Calculated properties

Q: What does HSE06 give for C8H6CrS4 (space group P-1)?
A: The mean electron mass is 1.67 m_e.

Task: estimate the PBEsol result for Zr3GaC (space group #221).
Answer: density of states within about 0.2 eV of the Fermi level 0.463 states/eV per atom, shear modulus (Hill average) 82.18 GPa, Young's modulus (Hill average) 207.6 GPa, elastic constant C11 302.2 GPa, elastic constant C12 67.71 GPa and elastic constant C44 64.56 GPa

Task: estimate the r2SCAN result for MgCrSi4O10 (space group #130).
Answer: largest spin moment on one atom 3.250 μB

Q: What does SCAN give for MgAl2O4 spinel (-1.5% biaxial strain in the (110) plane, other dimensions held)?
A: The calculated smallest direct gap is 6.407 eV.

In experiments on unstrained SrTiO3 (cubic perovskite, Pm-3m), the highest zone-centre phonon is 546.1 cm⁻¹ (single crystal, 300 K, FTIR reflectivity).
Q: What does PBEsol give for tetragonal SrTiO3 (space group #140) (-1% biaxial strain in the (001) plane) (remark: without LO-TO splitting)?
A: The top optical phonon is 829 cm-1.

Task: estimate the SevenNet-l3i5+D3(BJ) (machine-learned potential) result for Na2Bi2O2SSe (space group #99).
Answer: elastic constant C44 21.03 GPa, Poisson's ratio (Hill average) 0.340, longitudinal speed of sound in a polycrystal 4.047 km/s, transverse speed of sound in a polycrystal 1.995 km/s and elastic Debye temperature 251.0 K

Task: estimate the HSEsol result for K2SnBr6 (space group #87) (on the lattice of K2GeBr6).
Answer: onset of strong absorption (10 per μm) 3.451 eV, reflectance at 589 nm 10.79 %, refractive index at 589 nm 1.979, extinction coefficient at 589 nm 0.000, refractive index at 193 nm 2.656 and extinction coefficient at 193 nm 0.727

Q: What does SevenNet-l3i5 (machine-learned potential) give for Ba2Cu2Cd2Te5 (space group #1) (P1 order with 59% unlike pairs)?
A: The transverse speed of sound in a polycrystal is 1.356 km/s and the elastic Debye temperature is 141.8 K.